Computed values

hexagonal C2 Ge1 V4 Zn1 (P6̄m2, no. 187), substitutional S on the C site (S_C), 1/8 substitution / rVV10 / N(E) within ~0.4 eV of EF: 0.675 states/eV per atom
InSbSeTe2 (R-3m), sheet, 1 layer / r²SCAN+D3(BJ) (remark: doubtful) / VBM depth below vacuum: 5.60 eV
hexagonal Ag1 Al2 Au1 O4 (P6̄m2, no. 187), substitutional Ge on the Al site (Ge_Al), 1/8 substitution / r²SCAN-L (remark: doubtful: it includes the strain energy of another functional's geometry) / energy of substitution: 4.91 eV
monoclinic ordered GaP₀.₅As₀.₅ (P2₁/m, no. 11), (010) surface plane, 13.7 Å thick film / HSE12 / VBM depth below vacuum: 5.41 eV
Nb2AlC MAX phase (P63/mmc), Bi substituting for Al, 1 in 8 / WC / N(E) within ~0.4 eV of EF: 0.408 states/eV per atom
orthorhombic Be1 F3 Rb1 (P2₁2₁2₁, no. 19) / OFR2 / calculated widest band gap in the vicinity of the Fermi level: 6.714 eV / calculated energy gap between occupied and unoccupied states: 6.714 eV
Li2O (Pnma), Rb substituting for Li (3-fold site), 1 in 32 / HSE06 / calculated widest band gap in the vicinity of the Fermi level: 6.478 eV / calculated energy gap between occupied and unoccupied states: 6.478 eV; vs expt.: undoped Li2O (Fm-3m): optical gap = 6.6 eV (optical absorption)
tetragonal Mo3 Nb2 Ta1 (P4/mmm, no. 123) / SevenNet-0 (machine-learned potential) / lowest ω_opt(Γ) (< 0 if imaginary): 70.19 cm^-1
orthorhombic Bi2 S2 Se1 (Immm, no. 71) / HSE06 / a: 4.096 angstrom / unit cell dimension b: 5.529 angstrom / unit-cell parameter c: 13.25 angstrom / calculated density: 6.208 g/cc / mean nearest-neighbour distance: 2.815 angstrom / minimum nearest-neighbour distance: 2.786 angstrom
Ru3CuAl2 (P-3m1), (10-10) surface, 10.9 Å film / PET-OMat-S (machine-learned potential) / E_surf: 2.20 J m-2
trigonal Cd3 Mg3 S2 Se4 (P3m1, no. 156), substitutional Sb on the Cd site (Sb_Cd) (next to 3 S and 1 Se), 1/12 substitution / PET-OMat-S (machine-learned potential) / energy of substitution: 2.37 eV
Sr2CoTcO6 (I4/m), (100) surface, 5.5 Å film / HISS (remark: not the ground state) / maximum site-projected spin moment: 2.523 Bohr magnetons